Simulation summary

At the DFT-PBE level, B2 ZnY shows a volume of 22.9 Å³ per atom. As measured, it has a volume of 22.90 Å³/atom (diffraction).
According to DFT-PBEsol, PaH2 (Fm-3m) has a volume of 11.9 Å³ per atom.